Computed values

DFT-PBE predicts that the neutral Li vacancy (10-fold site) in Li$_{2}$Zn$_{2}$PAs (R3m) (in-plane biaxial strain of +1.2%, (0001) orientation (pseudocubic {111}), 24-atom simulation cell) has an average outward breathing displacement of the defect's nearest neighbours of -0.051 Å and a displacement d$_{max}$ of the most displaced host atom of 0.110 Å.

DFT-PBEsol predicts that a neutral Cu vacancy in Cu2GaAlO4 (P-3m1) (under -1.2% of biaxial strain in the (0001) plane, 32-atom cell) has an average outward breathing displacement of the defect's nearest neighbours of 0.039 Å and a displacement d$_{max}$ of the most displaced host atom of 0.047 Å.

DFT-PBE predicts that FeRu (C2/m) (remark: doubtful: it includes the strain energy of another functional's geometry) has an alloy formation energy referenced to the P63/mmc phases of ruthenium and iron of 49.42 meV atom⁻¹.

DFT-r2SCAN predicts that the neutral Ga vacancy in InGaTe$_{2}$ (P4/mmm) (32 atoms per supercell, pure elements as reference) has an E$_{form}$ of 0.27 eV.

PET-OMat-S (machine-learned potential) gives the (11-20) surface of ScAlN2 (P3m1) (5.0 Å film) a specific surface energy of 1.53 J/m².

DFT-PBE predicts that magnesium metasilicate (MgSiO$_{3}$) (C2/m) has a volume of 9.4 Å3/atom. When MgSiO3 (Pbca) is measured, the volume is 10.41 Å³/atom (diffraction).

optB86b-vdW predicts that SnPtSe$_{4}$ (P$\bar{3}$m1) has a DOS near E$_{F}$ (about ±0.4 eV) of 0.237 states/eV per atom.

DFT (LDA) predicts that Si2GeSn (Pmm2) has a calculated HOMO-LUMO energy gap ΔE$_{HL}$ of 0.153 eV.

DFT-PBEsol predicts that HfTi$_{2}$ZrO$_{8}$ (P422) has a volume of 10.3 Å3/atom.

rev-vdW-DF2 gives a 2D sheet of W$_{2}$SSe$_{2}$Te (Cm) (2 layers thick) a calculated energy gap of 0.75 eV.

DFT-PBE predicts that the (001) surface plane of B1 indium phosphide (13.8 Å thick film) has a DOS near E$_{F}$ (about ±0.2 eV) of 0.580 states/eV per atom.

PW91 gives Al$_{2}$SbAs (Pmc2$_{1}$) a hole effective mass m$_{h}$* harmonically averaged over directions of 0.229 mₑ.

PET-MAD-S 1.6+D3(BJ) (machine-learned potential) predicts that a 2D sheet of BiSbN$_{2}$F$_{2}$ (C2/c) (1 ML) has a cleavage energy E$_{cl}$ of 0.52 J/m².

DFT-r2SCAN gives the (110) surface plane of RhCo$_{4}$ (I4/m) (11.9 Å thick film) a DOS near E$_{F}$ (about ±0.2 eV) of 0.783 states/eV per atom, a spin polarization near the Fermi level of -66.70 % and a largest local spin magnetic moment μ$_{spin}$ of 2.168 μB.

AM05 predicts that Ta2WSi6 (C222) has a DOS near E$_{F}$ (about ±0.2 eV) of 0.289 states/eV per atom.

DFT-PBE predicts that the (11$\bar{2}$0) surface plane of CaCu$_{2}$ZrSn$_{2}$ (R3m) (4.5 Å thick film) has an ionization potential (IP) of 3.65 eV.

PBE+D3(BJ) predicts that bismuth disulfide (BiS$_{2}$) (C2/m) (remark: doubtful: it includes the strain energy of another functional's geometry) has an E$_{form}$ of -0.43 eV per atom.

DFT-r2SCAN gives Zn2SnGeN4 (Pc) a volume of 12.4 Å3/atom.

PW91 predicts that the (001) surface plane of brezinaite (Cr$_{3}$S$_{4}$) (10.8 Å thick film) has a specific surface energy of 1.42 J/m².

rev-vdW-DF2 gives a sheet of WMoS4 (Pmma) (1 layer) a mean nearest-neighbor separation of 2.410 Å, a vertical distance between the top and bottom atoms of 3.145 Å, a cell parameter a of 3.167 Å and a unit cell dimension b of 5.487 Å.

PW91 gives the (100) surface plane of β-gallium oxide (C2/m) (6.1 Å thick film) a calculated energy gap of 1.95 eV. Measurements on bulk Ga2O3 (β, C2/m) find an optical gap of 4.7 eV (single crystal, (100) face, UV transmission).

PBE+D3(BJ) predicts that a substitutional Sb impurity at the S site in orthorhombic silicon disulfide (1 in every 24 substituted) has a total spin moment per cell of 1.002 μB and a largest local spin magnetic moment μ$_{spin}$ of 0.301 μB.

DFT-PBE predicts that the (111) surface plane of CaF2-type nickel disilicide (18.7 Å thick film) has a vacuum work function of 4.53 eV. In experiments on NiSi2 (Fm-3m), the work function is 5.03 eV.

DFT-PBE predicts that the (100) surface plane of HZO (HfZrO$_{4}$) (I$\bar{4}$m2) (6.0 Å thick film) has an E$_{vac}$ − E$_{CBM}$ of 2.93 eV.

HSE06@PBE predicts that a 2D sheet of InGaSe$_{2}$ (R3m) (3 layers thick) has a calculated energy gap of 1.34 eV.

DFT (LDA) predicts that a 2D sheet of 1T-PtSSe (5 layers thick) (remark: doubtful) has a vacuum work function of 5.84 eV.

DFT-PBE predicts that the (001) surface plane of TiAl$_{4}$ (Immm) (21.1 Å thick film) has a mean nearest-neighbor separation of 2.779 Å, a separation of the film's two opposite outermost atomic planes of 19.83 Å and a shortest interatomic contact of 2.747 Å.

DFT-r2SCAN predicts that the (010) surface of In2GaAs2Sb (Cm) (4.3 Å film) has an ionization potential (IP) of 5.23 eV.

DFT-PBE predicts that MgZn$_{4}$SeTe$_{4}$ (Imm2) has a calculated lowest direct band-gap energy E$_{dir}$ of 1.164 eV.

PBE0@PBE gives the (11$\bar{2}$0) surface plane of Mg$_{2}$Zn$_{2}$S$_{3}$Se (P3m1) (9.8 Å thick film) a calculated lowest direct band-gap energy E$_{dir}$ of 4.301 eV.

DFT-PBE gives the neutral As vacancy in thallium arsenic selenide (Tl$_{3}$AsSe$_{3}$) (R3m) (28 atoms per supercell, pure elements as reference) an E$_{form}$ of 1.52 eV.

DFT-PBE predicts that the (100) surface of IrNiGe2 (Pmn21) (7.3 Å film) has a DOS near E$_{F}$ (about ±0.2 eV) of 0.621 states/eV per atom.